First-principles data

Within r²SCAN, ZrZnGa2 [P4/mmm] is found to have a volume of 16.5 Å³ per atom. KIO$_{2}$F$_{2}$ [Pca2$_{1}$] was studied in r²SCAN, where its volume equals 17.5 Å³ per atom. In experiments on KIO2F2 (Pca21), the volume is 17.53 Å³/atom (diffraction). Within r2SCAN+rVV10, BiLaO$_{2}$Te [I4$_{1}$/amd] is found to have a volume of 21.0 Å³ per atom. Within r²SCAN, LuRb$_{2}$CsF$_{6}$ [P2$_{1}$/c] is found to have a volume of 21.6 Å³ per atom. PtLa$_{2}$ [Pnma] was studied in r²SCAN, where its volume equals 28.9 Å³ per atom. Within r2SCAN+rVV10, TiWO$_{10}$P$_{2}$ [P1] is found to have a volume of 11.8 Å³ per atom. Within r2SCAN+rVV10, Sr2PbSe2S [Imm2] is found to have a volume of 29.1 Å³ per atom. Cu$_{5}$LiBr$_{6}$ [P3m1] was studied in optB86b-vdW, where its volume equals 22.3 Å³ per atom. InRbTe$_{2}$ [I4/mcm] was studied in r2SCAN+rVV10, where its volume equals 35.9 Å³ per atom. Within r²SCAN, Cd$_{5}$HgMg$_{2}$Li$_{2}$ [Amm2] is found to have a volume of 19.8 Å³ per atom. CdCaLi [Imm2] was studied in GGA-PBEsol, where its volume equals 24.9 Å³ per atom. Within r2SCAN+rVV10, SnClF [P2$_{1}$/m] is found to have a volume of 22.6 Å³ per atom. Experimentally, SnClF (Pnma) has a volume of 22.59 Å³/atom (diffraction). Within r²SCAN, ThSi$_{2}$N$_{4}$ [I$\bar{4}$] is found to have a volume of 13.1 Å³ per atom. SnZnSc$_{2}$ [Fm$\bar{3}$m] was studied in r²SCAN, where its volume equals 20.4 Å³ per atom. β-Pd$_{2}$As was studied in r²SCAN, where its volume equals 15.6 Å³ per atom. When Pd2As (Cmc21) is measured, the volume is 14.98 Å³/atom (diffraction). KI$_{2}$Cl [P2/m] was studied in r2SCAN+rVV10, where its volume equals 39.9 Å³ per atom. GeH$_{3}$F [Cmc2$_{1}$] was studied in r2SCAN+rVV10, where its volume equals 12.8 Å³ per atom. Within r2SCAN+rVV10, Ac$_{2}$GeBr [R$\bar{3}$m] is found to have a volume of 33.9 Å³ per atom. Ge$_{5}$Sb$_{2}$Se$_{8}$ [Cm] was studied in r2SCAN+rVV10, where its volume equals 24.1 Å³ per atom. BaI$_{2}$O$_{6}$ [R3] was studied in optB86b-vdW, where its volume equals 19.0 Å³ per atom. Within GGA-PBEsol, ZnBaGe$_{3}$ [I$\bar{4}$m2] is found to have a volume of 22.5 Å³ per atom. Ga$_{2}$IBr$_{4}$Cl$_{3}$ [P2] was studied in rev-vdW-DF2, where its volume equals 35.2 Å³ per atom. NbAuCs$_{2}$S$_{4}$ [P2$_{1}$/m] was studied in r2SCAN+rVV10, where its volume equals 31.5 Å³ per atom. Within GGA-PBEsol, Re2C [P63/mmc] is found to have a volume of 11.4 Å³ per atom.